First-principles data

[PBEsol+U] zinc tungstate [F-43m]: calculated widest gap near the Fermi level = 5.072 eV, calculated gap between filled and empty levels = 5.072 eV
[RPBE] tantalum niobium oxide Ta3NbO10 [Amm2]: calculated widest gap near the Fermi level = 2.780 eV, calculated gap between filled and empty levels = 2.780 eV
[PBE0@PBE] Ga3PAs2 [Imm2]: calculated widest gap near the Fermi level = 2.358 eV, calculated gap between filled and empty levels = 2.358 eV
[rSCAN] wurtzite boron phosphide, neutral antisite boron on the phosphorus sublattice, 36-atom cell: calculated widest gap near the Fermi level = 0.945 eV, calculated gap between filled and empty levels = 0.000 eV [experiment: undoped BP (F-43m): band gap 2.2 eV (powder, optical spectroscopy)]